We ran the study of a defect (r2SCAN, against HSE06's band edges) on a Si interstitial defect (Si_i) in rock-salt ZnO and found that its formation energy of the defect with the Fermi level at mid-gap, under growth conditions that favour it is 1.52 eV and its midgap interstitial formation energy E_form relative to the elemental phase is -2.05 eV.

When antifluorite Li2Te (NM calculation) is calculated with r2SCAN+rVV10, the volume is 22.7 Å3/atom. Experimentally, Li2Te (Fm-3m) has a volume of 22.93 Å³/atom (diffraction).

When K2Cu3Ge5O14 (P-1) is calculated with r2SCAN+U, the calculated direct gap Eg^dir is 2.31 eV.

We ran r2SCAN on tetragonal AlCr4 (I4/mmm) and found that its calculated Eg is 0.00 eV.

When the (111) surface of tetragonal Sc2Y2O (P4/mmm) is calculated with r2SCAN, the work function φ is 3.60 eV.

When a S interstitial defect (S_i) in monoclinic GaInCu2Te2Se2 (C2) is calculated with the study of a defect (r2SCAN+rVV10, against HSE06's band edges), the formation energy of the defect with the Fermi level at mid-gap, under growth conditions that favour it is 1.77 eV and the midgap interstitial formation energy E_form relative to the elemental phase is 1.06 eV.

We ran r2SCAN on the (010) surface of orthorhombic RuLa3Ge3 (Cmcm) and found that its γ_surf is 0.99 J/m2.

We ran r2SCAN on orthorhombic Mo3Nb4Ti (Pmmm) and found that its E_f is -0.09 eV per atom.

We ran r2SCAN on monoclinic Co3HfSi2 (C2/m) and found that its E_f is -0.57 eV per atom.

When cubic ordered ZnTe0.75Se0.25 (P-43m) is calculated with r2SCAN, the E_f is -0.62 eV per atom.

We ran r2SCAN on trigonal Mg2SrN2 (P-3m1) (remark: no self-trapped carrier was found) and found that its STH binding energy is 0.00 eV.

We ran r2SCAN on orthorhombic GaNb5C2 (Immm) and found that its lowest antisite pair formation energy is 2.62 eV.

We ran r2SCAN on the (10-10) surface of trigonal Pt6SrB4 (P-3m1) and found that its γ_surf is 1.09 J/m2.

When Cu substituting for Zn (CuZn) in orthorhombic ZnCd2S3 (Imm2) is calculated with the study of a defect (r2SCAN, against HSE06's band edges), the formation energy of the defect with the Fermi level at mid-gap, under growth conditions that favour it is 0.55 eV.

We ran r2SCAN on Hf2Si (P63/mmc) and found that its E_f is -0.49 eV per atom. As measured, Hf2Si (I4/mcm) has a formation enthalpy of -188.3 kJ/mol.

When tetragonal GaSrN (P4/nmm) is calculated with HSE06, the net spin moment is 0.00 μ_B/atom.